compound, symmetry, system, observed, method, average volume per atom [Å^3/atom]
Mg2PtZn, P63/mmc, -, -, SevenNet-0 (machine-learned potential), 17.9
ordered Cs1.5Rb0.5Te, P-4m2, -, -, DFT (LDA), 53.0
B1 Ni2, I4/mcm, at 8 GPa, B1 Ni2 (I4/mcm) at ambient pressure: volume 8.82 Å³/atom (diffraction), HSE12s, 8.2
Ag1 Cu1 Si2 Sr1, F222, -, -, BEEF-vdW, 19.4
Al2 Ga1 N3, Immm, +1.5% biaxial strain in the (010) plane, -, DFT (r2SCAN), 8.8
P1 Si1, R3m, -, "P1 Si1 (Cmc21): volume 20.64 Å³/atom (293 K, diffraction)", DFT (LDA), 19.4
Au3 Nb1 Se1 Te3, R3m, -, -, hybrid DFT (HSE06), 30.5
Al3As2Sb, I-4m2, -, -, PET-OMat-S (machine-learned potential), 25.7
Bi1 In1 O2 Y6, Fm-3m, -, -, HSE12, 21.7
Cu6 In2 Rh3 Sn1, C2/m, -, -, DFT-PBEsol, 14.0
Cu1 Ge2 Mn1 Y1, I-4m2, -, -, DFT (r2SCAN), 17.4
Pb2CdSn2S5, R-3m, +0.75% biaxial strain in the (0001) plane, -, r2SCAN+rVV10, 24.3